Computed values

samarium dititanate [#227]
functional: r2SCAN
B0: 202 GPa
expt.: bulk modulus 185.4 GPa (pyrochlore, single crystal, single-crystal high-pressure XRD)

PbLa2Se4 [I-42d]
functional: r2SCAN+rVV10
volume per atom: 27 Å^3/atom

TaW3 [Fm-3m]
functional: r2SCAN
magnetization M: 0.0 μ_B/atom

In2AuNa [#63]
functional: optB86b-vdW
volume per atom: 23 Å^3/atom

IrCa3Si3 [#63]
functional: r2SCAN
volume per atom: 21 Å^3/atom

InNi2Pr4B6 [#166]
functional: Meep, on r2SCAN
WGP ER (λ = 248 nm): 28.4 dB
pass-axis transmittance of the wire grid at 248 nm: 46 %

CuY2Se [#63]
functional: r2SCAN+rVV10
G-modulus: 37 GPa
Young's modulus: 96 GPa

SnZnAsP [#24]
functional: HSE06
computed band gap Eg: 1.2 eV

Sc6Se2S [P21/c]
functional: phonons alone in r2SCAN, at 300 K
electron MFP at 300 K from r²SCAN: 2.5 nm

Ni3Fe4 [#2]
functional: r2SCAN
enthalpy of formation: -0.1 eV per atom

Ag5Au4Zn2 [P2/m]
functional: r2SCAN, intrinsic part, bands filled at 300 K
σSH (r2SCAN, spin ∥ spin current): 206 ħ/e S/cm
intrinsic spin Hall conductivity calculated with r²SCAN: 335 ħ/e S/cm

FeSi-type ZrSb, (210) surface
functional: r2SCAN
γ_surf: 1.2 J m⁻²